Calculated properties

| Crystal | Symmetry | Theory | Remark | Cell volume per atom [Å^3/atom] | experiment |
|---|---|---|---|---|---|
| Pt₆Al₇InSi | P1 | MACE-MPA-0 (machine-learned potential) | - | 16.5 | - |
| Cs₂PbCl₂At₂ | I4/mmm | GGA-PBEsol | - | 43.7 | - |
| MnPd3PtZn3 | Pmmm | r2SCAN meta-GGA | - | 14.2 | - |
| Pd4Ni2Pt3 | Fmm2 | HISS | doubtful | 14.4 | - |
| Cs₄Au₂AsP | Amm2 | r2SCAN meta-GGA | - | 36.2 | - |
| FeCoPt₆ | Fm3̄m | GGA-PBEsol | - | 14.2 | - |
| Au₂Cu | Pnma | GGA-PBEsol | - | 15.5 | - |
| hafnium oxide (HfO₂) | P4₂/nmc | PET-OMat-S+D3(BJ) (machine-learned potential) | - | 11.0 | HfO2 (P21/c): volume 11.53 Å³/atom (diffraction) |
| ErAuSn | P6₃mc | GGA-PBEsol | - | 22.9 | ErAuSn (F-43m): volume 24.02 Å³/atom (diffraction) |
| TlTaSe3 | Pnma | r2SCAN meta-GGA | - | 26.7 | - |
| ZrTi₂Sn₂Se₁₀ | C2/m | r2SCAN+D3(BJ) | - | 24.6 | - |
| Hf₂Ti₂Mn₃Ir | Pmmm | GGA-PBEsol | - | 14.5 | - |
| Rb₃NaAu₂Sb₂ | Pm | HSE06 hybrid DFT | - | 35.6 | - |
| NaSO₄ | P1̄ | PET-OMAD-S (machine-learned potential) | - | 13.1 | volume 12.66 Å³/atom (150 K, diffraction) |
| PbAlO₃ | Pm3̄m | MACE-MPA-0 (machine-learned potential) | - | 11.3 | - |
| TiNi₆Ge₆ | P6/mmm | MACE-MPA-0 (machine-learned potential) | - | 13.4 | - |
| Sc₂Sb₂S₃Te₃ | Pm | r2SCAN+D3(BJ) | - | 27.4 | - |
| PtPd₅P | P4/mmm | PET-MAD-S 1.6 (machine-learned potential) | - | 15.0 | - |
| La₃PS₂ | C2/m | PET-MAD-S 1.6 (machine-learned potential) | - | 26.1 | - |
| Sr₂Ca₂In₂N | I4₁/amd | GGA-PBEsol | - | 26.7 | - |
| VMnFeAl | F4̄3m | GGA-PBEsol | - | 11.5 | - |
| Ta₂W₅ | C2/m | HSE06 hybrid DFT | - | 16.3 | - |
| Ta3Mo | Imma | r2SCAN meta-GGA | - | 17.4 | - |
| ordered ZrTe₀.₅Se₀.₅ | Pmc2₁ | SevenNet-0 (machine-learned potential) | - | 23.4 | - |
| Mg5Y | R32 | GGA-PBEsol | - | 24.5 | - |
| Ta6WCo5 | Immm | GGA-PBEsol | not the ground state | 14.5 | - |
| Ag2HgBr4 | I-4 | DFT-LDA | - | 28.0 | - |
| NaAg₃ZrSe₃S | R3m | GGA-PBEsol | - | 26.0 | - |
| Rb₂CdZn₂S₄ | C2/m | r2SCAN meta-GGA | - | 24.4 | - |
| KTlInTiCl₆ | R3 | r2SCAN meta-GGA | - | 29.5 | - |
| PdPt₂Si₂ | P4/mbm | GGA-PBEsol | - | 14.2 | - |
| ordered MnAs₀.₅Sb₀.₅ | P6̄m2 | MACE-MPA-0 (machine-learned potential) | - | 18.2 | - |